Calculations on rhombohedral NaBrF2 (No. 166) (at a pressure of 10 GPa) with PBEsol+D3 yield a theoretical min. direct gap of 0.648 eV. With WC, we obtain for Cs2LiCoI6 (P-3m1) a formation energy from the elements of -1.3 eV per atom. With GW (G₀W₀@HSE06), we obtain for orthorhombic C2HgN2S2 (No. 64) a theoretical min. direct gap of 3.722 eV. With SevenNet-l3i5 (machine-learned potential), we obtain for rhombohedral Sn2Cd2MgTe5 (No. 166) an elastic tensor component C44 of 12.76 GPa, a ν_VRH of 0.347, a longitudinal sound velocity vl (polycrystalline) of 3.159 km s⁻¹, a transverse elastic wave velocity in the polycrystal of 1.527 km s⁻¹ and a Debye temperature (elastic) of 164.3 K. Calculations on orthorhombic SeO2Cl2 (No. 43) (at a pressure of 4 GPa) with MACE-MPA-0+D3(BJ) (machine-learned potential) yield an average volume per atom of 19 Å3/atom. Calculations on tetragonal Pt7Cr (No. 139) with OFR2 yield a theoretical band gap Eg of 0.0 eV. With GGA-PBEsol, we obtain for SrAg4 (I4/mmm) (-0.8% biaxial strain in the (100) plane) an electronic DOS in a window of about ±0.2 eV centered on the Fermi energy of 0.363 states/eV per atom, a strain energy of 0.228 meV/atom and an avg. in-plane stress (+ = tension) of -0.312 GPa. With rev-vdW-DF2, we obtain for orthorhombic SnMoTe4 (No. 36) (in the ZrSnTe4 lattice) an electronic DOS in a window of about ±0.4 eV centered on the Fermi energy of 0.535 states/eV per atom, a degree of spin polarisation around EF of -1.25 % and a highest spin magnetic moment among all atomic sites of 0.745 μB. Calculations on Co2PtCu (Pmmm) with HSE yield a theoretical band gap Eg of 0.0 eV. Calculations on tetragonal InCuBa2O3S (No. 129) (applied [110]–[001] shear of +3%) with GGA-PBEsol yield a strong optical absorption onset E_onset at 10 μm⁻¹ of 2.542 eV, a R(589 nm) of 21.35 %, a n at 589 nm of 2.698, a k at 589 nm of 0.216, a n at 193 nm of 2.585 and a k at 193 nm of 1.686. With LDA, we obtain for KBaHgSb (P-43m) (remark: doubtful: it includes the strain energy of another functional's geometry) a relative energy vs. F-43m ordering of 19.08 meV/atom. With r²SCAN, we obtain for orthorhombic Pd2V (No. 71) an a-axis length of 2.720 angstrom, a unit-cell parameter b of 3.771 angstrom, a lattice constant c of 8.255 angstrom, a volumetric mass density of 10.35 g/cm3, an average nearest-neighbour interatomic distance of 2.680 angstrom and a shortest Pd–neighbor distance in the first coordination shell of 2.679 angstrom. Experiment gives Pd2V (Immm) a = 2.75, b = 3.751, c = 8.25 Å (diffraction, on the paper's own axes). Calculations on rhombohedral BiInRbH (No. 160) with HSE yield a formation energy from the elements of -0.3 eV per atom. With r2SCAN+D3(BJ), we obtain for triclinic tetrathiafulvalene (C6H4S4) (at a pressure of 4.5 GPa) (remark: doubtful: the cell isn't fully relaxed) an average volume per atom of 12 Å3/atom. In experiments on C6H4S4 (P-1) at ambient pressure, the volume is 14.46 Å³/atom (100 K, diffraction). Calculations on trigonal Pb3Cl2Br4 (No. 164) with r2SCAN+rVV10 yield a hole effective mass mh* harmonically averaged over directions of 2.782 m_e and a median energy of optical transitions of 5.923 eV. Calculations on CO2 (Pbcn) with vdW-DF3-opt2 yield a me* of 0.73 m_e. With GGA-PBEsol, we obtain for hexagonal MoCrP2 (No. 187) (ordering with P-6m2 symmetry, 6% of pairs unlike) an electronic DOS in a window of about ±0.4 eV centered on the Fermi energy of 0.527 states/eV per atom and an energy measured from that of the P-6m2 ordering with an unlike-pair fraction of 12% of 3.350 meV/atom. Calculations on rhombohedral AlCr2YO6 (No. 146) with GGA-PBEsol yield a me* of 2.25 m_e. With r2SCAN+rVV10, we obtain for C2H9N4O4As (Cc) (on the lattice of C2H9N4O4P) a theoretical band gap Eg of 5.3 eV. With GGA-PBEsol, we obtain for monoclinic Al6Te2S (No. 12) a formation energy from the elements of 0.0 eV per atom. With HSE, we obtain for rhombohedral ZnCa4Te5 (No. 166) a theoretical band gap Eg of 1.6 eV. Calculations on monoclinic BeAs2 (No. 15) ((001) in-plane biaxial strain of -1.6%) with TPSSh yield a theoretical min. direct gap of 0.980 eV. With HSE, we obtain for monoclinic Hg2MgS3 (No. 9) (-1.2% uniaxial deformation along [010]) a longest S–neighbour distance in the first coordination sphere of 2.564 angstrom and an average lateral strain of 0.414 %. With HSE, we obtain for hexagonal BiCuCa (No. 194) (remark: doubtful: it includes the strain energy of another functional's geometry) a formation energy from the elements of -0.6 eV per atom.